Calculated properties

Sb₂S₂Se (R-3m, #166), -1.5% biaxial strain in the (0001) plane
functional: PBE0-1/3
computed electronic band gap: 1.9 eV
measured: Sb2S2Se (alloy, Pnma): band gap = 1.42 eV (film, optical transmission)

A15 Nb₃Ir
functional: PBEsol
incompressibility: 241 GPa

Y₂SiMoO₈ (I-4, #82), -1.2% biaxial strain in the (001) plane
functional: r2SCAN
lowest ω_opt(Γ) (< 0 if imaginary): 78.29 cm^-1
ε∞ (isotropic average): 4.300
directionally averaged long-wavelength refractive index: 2.074
birefringence Δn (ne − no): -0.081

Y₂In₂S (R-3m, #166)
functional: r2SCAN
remark: without LO-TO splitting
ω_max(Γ): 313 cm^-1

MgGa₂Se₃Te (P1, #1)
functional: SevenNet-0+D3(BJ) (machine-learned potential)
V/N: 26 A^3/atom

VPt₂S₆ (C2/m, #12), on the lattice of SnPt2S6
functional: HSE06+D3(BJ)
computed electronic band gap: 0.0 eV

GdSnN (P4/nmm, #129), at 0.5 GPa
functional: HSEsol
magnetic moment per atom: 2.2 μB/atom

lead dioxide (Pnnm, #58), at 4.5 GPa
functional: LDA
lowest ω_opt(Γ) (< 0 if imaginary): 89.29 cm^-1

Ca₂TaN₃ (C2/c, #15)
functional: HSE06
density: 5.484 g/cm^3
mean nearest-neighbour distance: 2.101 Å
a-axis length: 10.32 Å
b: 6.738 Å
unit-cell parameter c: 5.909 Å
angle β between the conventional lattice vectors a and c: 116.6 °

WSTe (R3m, #160), at 2 GPa
functional: GW (G₀W₀@PBE)
computed minimum direct band gap: 1.769 eV

ordered Sn₀.₄Ge₀.₆ (Imma, #74)
functional: PET-OMAD-S (machine-learned potential)
heat of formation: 0.0 eV atom⁻¹

Na₂InGaH₄ (Amm2, #38)
functional: r2SCAN+D4
remark: doubtful
average electron effective mass: 0.33 mₑ

Ruddlesden–Popper Sr3Ti2O7 (I4/mmm)
functional: PET-OMat-S (machine-learned potential)
V/N: 13 A^3/atom
measured: volume = 12.92 Å³/atom (diffraction)

ordered TiS₀.₂₅Te₁.₇₅ (P3m1, #156)
functional: rVV10
heat of formation: -0.6 eV atom⁻¹

Hf2TiTe6 (C2/m)
functional: revTPSS
remark: doubtful: it includes the strain energy of another functional's geometry
heat of formation: -0.8 eV atom⁻¹

YPd₅Si (P4/mmm, #123)
functional: OFR2
density of states N(E) averaged over approximately EF ± 0.2 eV: 0.146 states/eV per atom

TiVN (P3m1, #156)
functional: r2SCAN
density of states N(E) averaged over approximately EF ± 0.2 eV: 0.376 states/eV per atom
Fermi-surface average of vF: 2.432 10⁵ m/s
ħω_p (directional average): 2.397 eV
intraband plasma frequency ωp (E ∥ ab): 2.246 eV
c-axis Drude plasma frequency: 2.674 eV
bulk resistivity × MFP, directional mean: 25.51 10⁻¹⁶ Ω m²

TaRu₃RhAl₃ (Amm2, #38)
functional: r2SCAN
heat of formation: -0.9 eV atom⁻¹

Cs₂RbTlCl₄ (I4/mmm, #139), -1% uniaxial strain along [001]
functional: PBEsol
remark: without LO-TO splitting
ω_max(Γ): 147 cm^-1

Pt7Ni2 (P-31m)
functional: SevenNet-0 (machine-learned potential)
GH: 55.11 GPa
VRH Young's modulus: 152.3 GPa
C11: 325.8 GPa
C12: 188.2 GPa
C13: 145.5 GPa
C33: 323.2 GPa

lutetium fluoride (P-3m1, #164)
functional: r2SCAN
ε∞ (isotropic average): 2.341
directionally averaged long-wavelength refractive index: 1.530
birefringence Δn (ne − no): -0.001
measured: LuF3 (Pnma): electronic permittivity = 2.367 (along b, 295 K, polarized infrared reflectance), refractive index = 1.525 (at 589 nm)

SnC₅Si₂ (I-4, #82)
functional: r2SCAN+SOC
average electron effective mass: 0.55 mₑ

LiSi2As3 (Imm2)
functional: HSE06
incompressibility: 58 GPa

silicon carbide (P3m1, #156), +1.5% biaxial strain in the (11-20) plane
functional: QSGW
computed electronic band gap: 2.8 eV
measured: unstrained SiC (6H, P63mc): band gap = 3.0 eV (298 K)